formula & symmetry & method & E$_{form}$ [eV atom⁻¹] & experiment \\
\hline
Cs2Mo2O7 & Cc & r2SCAN+U & -2.10 & Cs2Mo2O7 (alpha, monoclinic, P21/c): formation enthalpy -2.169 eV/atom (powder, 298.15 K, solution calorimetry) \\
In8Te12S3 & C2/c & r2SCAN+rVV10 & -0.46 & - \\
NOZr$_3$ & R$\bar{3}$, #148 & r2SCAN meta-GGA & -1.95 & - \\
LiTaW2ON4 & P-6c2 & r2SCAN meta-GGA & -1.27 & - \\
F$_4$MoO & I4, #79 & r2SCAN meta-GGA & -2.62 & F4MoO (P21/c): formation enthalpy -1380 kJ/mol (alkaline hydrolysis calorimetry) \\
MgCu4As2 & P42/mnm & r2SCAN meta-GGA & -0.15 & - \\
Ni$_5$O$_8$ & P$\bar{1}$, #2 & r2SCAN+U & -0.87 & - \\
O$_9$P$_2$SiV & P4/ncc, #130 & r2SCAN+U & -2.61 & - \\
Nb3B2C2 & R-3m & rev-vdW-DF2 & -0.68 & - \\
GaO$_7$SbScY & Imma, #74 & r2SCAN meta-GGA & -2.75 & - \\
Mg$_5$Se$_7$Zn$_2$ & P3m1, #156 & r2SCAN+rVV10 & -1.22 & - \\
As$_3$Ti$_4$ & I$\bar{4}$3d, #220 & GGA-PBEsol & -0.97 & - \\
Au$_3$Bi$_2$Pt$_2$Sc$_5$Sn$_3$ & Imm2, #44 & HSE06 hybrid DFT & -0.95 & - \\
BHO & Pmmn, #59 & HSE06+D3 & -1.33 & B3O3H3 (boroxin): formation enthalpy -1262 kJ/mol (298 K) \\
As$_2$Ge$_5$Zn & P$\bar{4}$m2, #115 & HSE06 hybrid DFT & -0.09 & - \\
AuLuSi & F$\bar{4}$3m, #216 & r2SCAN meta-GGA & -0.72 & - \\
SnTe$_5$Tl$_2$ & I4/mcm, #140 & r2SCAN+rVV10 & -0.24 & - \\
AgH$_4$Li$_3$ & Pmn2$_1$, #31 & HSE06+D3 & -0.33 & - \\
AsIn$_5$P$_4$ & Cmc2$_1$, #36 & r2SCAN+rVV10 & -0.35 & - \\
Sr7LaPt2 & Cmmm & r2SCAN meta-GGA & -0.49 & - \\
BGeSc$_3$ & Pm$\bar{3}$m, #221 & r2SCAN meta-GGA & -0.59 & - \\
As$_2$Co$_2$Cs & I4/mmm, #139 & r2SCAN meta-GGA & -0.37 & - \\
K2SnTeO6 & R3 & HSE06 hybrid DFT & -1.52 & - \\
In$_{14}$Mg$_3$N$_{24}$Sn$_3$Y$_4$ & P3, #143 & HSEsol & -0.40 & - \\
Lu3Mg2AlTi2O12 & I41/acd & r2SCAN meta-GGA & -3.46 & - \\
GeKNbO$_5$ & P$\bar{1}$, #2 & r2SCAN+rVV10 & -2.45 & - \\
CuBe7Al & I41md & r2SCAN meta-GGA & -0.03 & - \\
MgRuSbSc & F$\bar{4}$3m, #216 & r2SCAN meta-GGA & -0.39 & - \\
LiMg6InS8 & Fm-3m & r2SCAN meta-GGA & -1.53 & - \\
Al$_4$LiPd$_2$ & R$\bar{3}$m, #166 & GGA-PBEsol & -0.66 & - \\
LaMnO$_3$ & Pnma, #62 & r2SCAN meta-GGA & -3.01 & formation enthalpy -1425 kJ/mol (298.15 K, experimental standard enthalpy) \\
B$_2$N$_8$Ti$_9$ & R$\bar{3}$m, #166 & r2SCAN meta-GGA & -1.80 & - \\